{"formula": "C6N4 (010) surface", "sg": "P21/c", "xc": "r2SCAN+D4", "surface energy [J m⁻²]": 0.16}
{"formula": "B1 YSb", "xc": "r2SCAN meta-GGA", "mean atomic volume [A^3/atom]": 29.9, "experimental value": "volume = 29.28 Å³/atom (diffraction)"}
{"formula": "HfNb2C2", "sg": "Immm", "xc": "r2SCAN meta-GGA", "total magnetic moment per atom [μB per atom]": 0.00}
{"formula": "MnZr2Se4", "sg": "C2/m", "xc": "r2SCAN meta-GGA", "highest magnetic moment on any atom [Bohr magnetons]": 4.16, "saturation magnetic polarisation Js [T]": 0.00, "Fermi-level spin polarization magnitude [%]": 0.00, "energy of the lowest non-ferromagnetic order relative to the ferromagnetic state [meV per magnetic atom]": -11}
{"formula": "Sr2InTaO6", "sg": "P21/c", "xc": "HSE06 hybrid DFT", "theoretical Eg^dir [eV]": 6.07, "experimental value": "band gap = 3.84 eV (powder, diffuse reflectance)"}
{"formula": "SrSeO4", "sg": "I41/a", "xc": "r2SCAN meta-GGA", "G [GPa]": 35, "E-modulus [GPa]": 92}
{"formula": "In2Se3", "sg": "Imm2", "xc": "r2SCAN+rVV10", "mean atomic volume [A^3/atom]": 29.1, "experimental value": "In2Se3 (R-3m): volume = 27.85 Å³/atom (diffraction)"}
{"formula": "HgBeTe2", "sg": "I-42d", "xc": "GW (G₀W₀@HSE06)", "theoretical Eg [eV]": 2.22}
{"formula": "ZnTiNb2O8", "sg": "P2", "xc": "G₀W₀@r2SCAN (with r2SCAN's spin-orbit coupling added)", "theoretical G0W0+SOC direct band gap [eV]": 4.32, "theoretical energy difference between the lowest direct and fundamental quasiparticle gaps (G₀W₀ including spin–orbit coupling) [eV]": 0.04}
{"formula": "AsSeI", "sg": "P21/c", "xc": "r2SCAN+rVV10", "total magnetic moment per atom [μB per atom]": 0.00}
{"formula": "CaAg2O4 (001) surface", "sg": "I41/a", "xc": "r2SCAN meta-GGA", "surface energy [J m⁻²]": 1.40}
{"formula": "V25O32", "sg": "P1", "xc": "r2SCAN+U", "G [GPa]": 88.3, "E-modulus [GPa]": 227}
{"formula": "CaCu3Ti4O12", "sg": "Im-3", "case": "u: 9.0, double counting: fixed, kelvin: 600", "xc": "r2SCAN+DMFT at 600 K with U = 9 eV and a fixed double counting", "relative DMFT spectral weight of the magnetic ions at the poorer gap edge (taken as 0 for no gap or a gap set by a wide band) [%]": 33}
{"formula": "Ba2NBr", "sg": "R-3m", "xc": "r2SCAN meta-GGA", "density ρ [g cm⁻³]": 5.21, "energy relative to competing phases [meV per atom]": -40, "cohesion energy [eV atom⁻¹]": 4.00}
{"formula": "DyFeAl4", "sg": "P21/m", "case": "double counting: fixed, bands: r2scan, kelvin: 600", "xc": "r2SCAN+DMFT at 600 K with a fixed double counting, paramagnetic", "remark": "4f levels left out; 4f moments left out", "gap in the paramagnetic DMFT spectral function [eV]": 0.0, "m*/m_DFT from DMFT": 1.35, "Sommerfeld coefficient γ per formula unit from DMFT [mJ/(mol K²)]": 11.1, "largest screened local moment along one axis from paramagnetic DMFT [Bohr magnetons]": 0.43, "maximum DMFT instantaneous local moment √⟨m_z²⟩ [Bohr magnetons]": 1.70}
{"formula": "Cd2GeSiP4", "sg": "I-4", "xc": "DD-r2SCANH with spin-orbit coupling", "DD-r²SCANH direct–fundamental gap difference Eg,dir − Eg [eV]": 0.00}
{"formula": "MnCo2Ga3", "sg": "P4/mmm", "case": "(111) surface", "xc": "r2SCAN meta-GGA", "workfunction [eV]": 4.50}
{"formula": "sudburyite (PdSb)", "xc": "the RPA on formation and cohesion (on r2SCAN's orbitals)", "cohesive energy E_coh from ACFDT-RPA [eV atom⁻¹]": 3.61, "formation energy from exact exchange plus RPA correlation (EXX+RPA) [eV atom⁻¹]": -0.458}
{"formula": "CsCl-type CaCd", "xc": "the RPA on formation and cohesion (on r2SCAN's orbitals)", "cohesive energy E_coh from ACFDT-RPA [eV atom⁻¹]": 1.58, "formation energy from exact exchange plus RPA correlation (EXX+RPA) [eV atom⁻¹]": -0.294}
{"formula": "Li4Mo3O8", "sg": "C2", "xc": "r2SCAN+U", "bulk modulus B [GPa]": 76}
{"formula": "BiMn2SbO6", "sg": "Pnma", "xc": "r2SCAN+U", "total magnetic moment per atom [μB per atom]": 0.00}
{"formula": "Zr3Fe8Cu", "sg": "R3m", "xc": "r2SCAN meta-GGA", "mean atomic volume [A^3/atom]": 14.2}
{"formula": "Ca4AsCl5", "sg": "C2/m", "xc": "AFQMC on cohesion (against r2SCAN)", "AFQMC correction to E_coh [eV atom⁻¹]": -0.10}
{"formula": "VNiGe", "sg": "Pnma", "xc": "r2SCAN meta-GGA", "E_f [eV atom⁻¹]": -0.40}
{"formula": "Ba2PCl", "sg": "R-3m", "xc": "HSE06 hybrid DFT", "theoretical Eg^dir [eV]": 1.90}
{"formula": "SrNi4O8", "sg": "R-3m", "xc": "DFT (HSE06)", "bandgap of the HSE06 calculation used as input to G0W0 [eV]": 1.66}
{"formula": "L12 Co3Pt", "case": "double counting: fixed, bands: pbesol, kelvin: 600", "xc": "PBEsol+DMFT at 600 K with a fixed double counting, paramagnetic", "gap in the paramagnetic DMFT spectral function [eV]": 0.0, "m*/m_DFT from DMFT": 2.53, "Sommerfeld coefficient γ per formula unit from DMFT [mJ/(mol K²)]": 71.0, "largest screened local moment along one axis from paramagnetic DMFT [Bohr magnetons]": 1.02, "maximum DMFT instantaneous local moment √⟨m_z²⟩ [Bohr magnetons]": 1.71}
{"formula": "Sc2CuSi3 (102) surface", "sg": "Fmmm", "xc": "r2SCAN meta-GGA", "workfunction [eV]": 4.26}
{"formula": "pyrochlore Y2Ti2O7 (100) surface", "xc": "r2SCAN meta-GGA", "surface energy [J m⁻²]": 1.76}
{"formula": "YAl2N3", "sg": "Cmc21", "xc": "r2SCAN meta-GGA", "G [GPa]": 82, "E-modulus [GPa]": 214}
{"formula": "CoNb2O6", "sg": "P42/mnm", "xc": "r2SCAN meta-GGA", "total magnetic moment per atom [μB per atom]": 0.00}
{"formula": "ZrFe3", "sg": "P63/mmc", "xc": "r2SCAN meta-GGA", "total magnetic moment per atom [μB per atom]": 1.51}